Computed values

| crystal | space group | case | method | remark | result | experiment |
|---|---|---|---|---|---|---|
| K<sub>2</sub>TlAsCl<sub>6</sub> | R3 | -0.8% isotropic strain within the (11-20) plane | HSE06 | - | theoretical minimum vertical band gap 3.097 eV | - |
| CdSe | P42/mnm | +1.2% shear strain between [110] and [001] | bond-order (force field) | without LO-TO splitting | highest phonon wavenumber at q = 0 (without LO–TO splitting) 242 1/cm | - |
| Ba2AlTe4 | P21/m | - | HISS | - | density of states N(E) averaged over approximately E<sub>F</sub> ± 0.4 eV 0.057 states/eV per atom | - |
| Ti<sub>2</sub>GeC | R3m | - | r2SCAN-L | - | density of states N(E) averaged over approximately E<sub>F</sub> ± 0.2 eV 0.474 states/eV per atom; Fermi-surface average of v<sub>F</sub> 4.279 10⁵ m/s | - |
| ReVS3Te | P3m1 | - | SCAN+rVV10 | - | mean atomic volume 19.7 A^3/atom | - |
| ordered In<sub>0.5</sub>Al<sub>0.5</sub>P<sub>0.5</sub>As<sub>0.5</sub> | P3m1 | - | r2SCAN | - | theoretical minimum vertical band gap 1.704 eV | - |
| CuS | F-43m | - | HSE06 | doubtful: it relaxed to a cell whose proportions differ from the given one's by over 8% | mean atomic volume 17.4 A^3/atom | CuS (P63/mmc): volume 16.82 Å³/atom (55 K, diffraction) |
| HgTe | F-43m | uniaxial strain ε = +3% along [111] | PBEsol | doubtful: two programs disagree under PBEsol | directionally averaged lattice thermal conductivity κ<sub>L</sub> at 300 K 2.092 W/(m K); isotopically pure lattice thermal conductivity κ<sub>pure</sub> at 300 K, averaged over x, y and z 2.101 W/(m K) | unstrained HgTe (F-43m): thermal conductivity 0.02 W/(cm K) |
| V<sub>2</sub>MoO<sub>8</sub> | Cmm2 | - | r2SCAN | - | a 3.641 Å; cell parameter along the b axis 19.15 Å; D<sub>calc</sub> 3.745 g/cm³; mean NN distance 1.719 Å; maximum first-shell V–neighbour separation r<sub>max</sub> 2.006 Å | a = 3.62, b = 19.4, c = 4.13 Å (diffraction, on the paper's own axes) |
| ZrAgZn | P-6m2 | - | SevenNet-0 (machine-learned potential) | without LO-TO splitting | highest phonon wavenumber at q = 0 (without LO–TO splitting) 181 1/cm | - |
| ordered Hg<sub>0.75</sub>Cd<sub>0.25</sub>Se<sub>0.25</sub>Te<sub>0.75</sub> | Pmm2 | - | SOGGA | - | bulk elastic modulus 45 GPa | - |
| LuScIn | P4/nmm | lattice parameters set to LaScIn values | HISS | - | density of states N(E) averaged over approximately E<sub>F</sub> ± 0.2 eV 0.993 states/eV per atom | - |
| Ag<sub>2</sub>CdSnSTe<sub>3</sub> | Cm | uniaxial strain ε = -3% along [010] | r2SCAN | - | maximum first-shell S–neighbour separation r<sub>max</sub> 2.595 Å; mean transverse strain ε<sub>trans</sub> 1.056 % | - |
| CsLaTe<sub>2</sub>O<sub>8</sub> | P-3m1 | - | PBEsol | - | static k value 9.7 | - |
| Au<sub>3</sub>Sn<sub>4</sub> | C2/m | - | HSE06 | - | mean atomic volume 24.0 A^3/atom | - |
| GeSiCSn | P3m1 | P = 5 GPa | MS-B86bl | - | theoretical energy gap 0.00 eV | - |